Simulation summary

formula & symmetry & case & method & remark & result & measured \\
\hline
In4NAs2Sb & Pmm2 & - & AM05 & - & average DOS within approximately ±0.2 eV of the Fermi level 0.138 states/eV per atom & - \\
InAl3SbAs3 & R3m & - & MACE-MPA-0 (machine-learned potential) & - & volume 26 A^3/atom & - \\
Li2HfO3 & C2/m & - & AM05 & - & electron band mass 0.84 m₀ & - \\
GaGe$_{2}$SbS$_{5}$ & - & isolated sheet & HSE06@PBE & doubtful & CBM depth below vacuum 4.2 eV & - \\
TiZrN$_{2}$ & R-3m & - & PBE & - & volume 11 A^3/atom & - \\
L12 NiAu$_{3}$ & - & external pressure of 6 GPa & PBE & - & Fermi-surface average of v$_{F}$ 4.751 10⁵ m/s & - \\
VTa$_{3}$S$_{10}$ & Cm & - & PBEsol & - & enthalpy of formation -0.5 eV/atom & - \\
Pt3As2Se2 & I213 & - & MACE-MPA-0 (machine-learned potential) & without LO-TO splitting & maximum zone-center phonon frequency (no LO-TO splitting) 214 1/cm & - \\
L10 FeNi & P4/mmm & -1% uniaxial strain along [110] & PET-OMat-S (machine-learned potential) & - & volume 11 A^3/atom & unstrained FeNi (P4/mmm): volume = 11.49 Å³/atom (diffraction) \\
umangite (Cu$_{3}$Se$_{2}$) & - & - & PBEsol & - & volume 17 A^3/atom & volume = 17.54 Å³/atom (diffraction) \\
MoWO$_{6}$ & P4/mmm & - & PBEsol & - & a-axis length 3.800 Å; cell length c 7.599 Å; density 5.688 g/cc; average distance from each atom to its closest neighbor 1.898 Å & - \\
Sn$_{5}$GeSi$_{4}$ & R3m & -1% biaxial strain parallel to (11-20) & PBEsol & - & a-axis length 4.194 Å; cell length c 52.25 Å; density 4.826 g/cc; average distance from each atom to its closest neighbor 2.537 Å; minimum first-shell distance around Ge 2.404 Å; longest Ge–neighbour distance in the first coordination sphere 2.520 Å & - \\
Sr$_{2}$AsVO$_{6}$ & P4/mmm & at the lattice parameters of Sr$_{2}$SbVO$_{6}$ & PBEsol & - & total magnetic moment per atom 0.1 μB per atom & - \\
CoCu$_{3}$N & R3m & at the lattice parameters of Ni$_{3}$CoN & LDA & - & total magnetic moment per atom 0.0 μB per atom & - \\
ZrWS$_{4}$ & P-3m1 & - & r2SCAN+D3(BJ) & - & enthalpy of formation -1.2 eV/atom & - \\
PbSrRu2O6 & Amm2 & - & PBEsol & - & density 8.193 g/cc; average distance from each atom to its closest neighbor 2.090 Å; a-axis length 7.393 Å; unit-cell edge length b 3.220 Å; cell length c 10.10 Å; average Pb-site bond length (8 nearest neighbors) 2.563 Å & - \\
A-type Y$_{2}$O$_{3}$ & - & - & PBE0 & - & calculated E$_{g}$^dir 6.919 eV & Y2O3 (Ia-3): band gap = 5.6 eV (approximate) \\
rhombohedral Sb & - & +1% biaxial strain parallel to (0001) & PBE & without LO-TO splitting & maximum zone-center phonon frequency (no LO-TO splitting) 142 1/cm & unstrained Sb (A7 (Sb-I), R-3m): highest zone-centre phonon = 149.8 cm⁻¹ (300 K, Raman spectroscopy) \\
MoWSe$_{4}$ & Pmmn & - & PET-OMat-S+D3(BJ) (machine-learned potential) & - & volume 20 A^3/atom & - \\
BiAlSb2Te6 & R3m & +2.4% biaxial strain in the (0001) plane & rev-vdW-DF2 & - & average DOS within approximately ±0.2 eV of the Fermi level 0.043 states/eV per atom; strain-induced change in total energy 6.985 meV atom⁻¹; mean in-plane stress (negative in compression) 1.423 GPa & - \\
BiAgI$_{4}$ & Imma & strained +4.5% in shear between [100] and [001] & r²SCAN & doubtful & electron band mass 0.40 m₀ & - \\
HfTiS4 & - & sheet & optB86b-vdW & - & VBM depth below vacuum 6.2 eV & - \\
WMoN2 & P3m1 & +2% biaxial strain in the (0001) plane & PBE & - & average DOS within approximately ±0.4 eV of the Fermi level 0.391 states/eV per atom; mean in-plane stress (negative in compression) 10.65 GPa & - \\
BaKH$_{3}$ & Pm-3m & - & vdW-DF-cx & - & volume 20 A^3/atom & - \\
ZrTiSr$_{2}$O$_{6}$ & P4/mmm & - & SevenNet-l3i5 (machine-learned potential) & - & volume 14 A^3/atom & - \\
YLuO3 & P3m1 & - & PBE & without LO-TO splitting & maximum zone-center phonon frequency (no LO-TO splitting) 500 1/cm & - \\
Sn$_{3}$SiGe$_{4}$ & Cm & -1% biaxial strain parallel to (001) & PBE & - & volume 27 A^3/atom & - \\
MoGeSi & I4mm & +1% biaxial strain in the (001) plane & PET-MAD-S 1.6 (machine-learned potential) & - & volume 14 A^3/atom & - \\
AgCo & P-6m2 & under uniaxial strain of -2.4% in the [11-20] direction & PBEsol & - & total magnetic moment per atom 0.8 μB per atom & - \\
monoclinic BaBiO3 & C2/m & - & r²SCAN & - & volume 17 A^3/atom & volume = 16.51 Å³/atom (diffraction) \\
CoCr$_{3}$Ag$_{4}$O$_{8}$ & C2/m & - & r²SCAN & - & total magnetic moment per atom 0.2 μB per atom & - \\
NbZrHf$_{2}$N$_{4}$ & Pmm2 & - & MACE-MPA-0 (machine-learned potential) & without LO-TO splitting & maximum zone-center phonon frequency (no LO-TO splitting) 489 1/cm & - \\